DFT results

At the MS0 level, an Ag substitutional on Pt in PtTiBa (P4/nmm, #129) (1 out of 8) shows an average DOS within approximately ±0.4 eV of the Fermi level of 1.098 states/eV per atom. According to r2SCAN, BeCu (Pm-3m) has a volume of 9.5 A^3/atom. In the lab, it shows a volume of 9.82 Å³/atom (diffraction). At the PBEsol level, a Pb substitutional on Cu in wurtzite copper(I) hydride (1 out of 18) shows a unit-cell parameter a of 2.802 Å, a c of 4.859 Å, a ⟨dNN⟩ (dopant site, 4-fold coordination) of 2.356 Å and a ΔV/V (per-atom volumes) of 5.960 %. At the HSE06 level, a P substitutional on S (site 2 of 2) in In2ZnS2Se2 (P1, #1) (1 out of 10) (remark: doubtful: it includes the strain energy of another functional's geometry) shows a substitutional energy of 2.08 eV.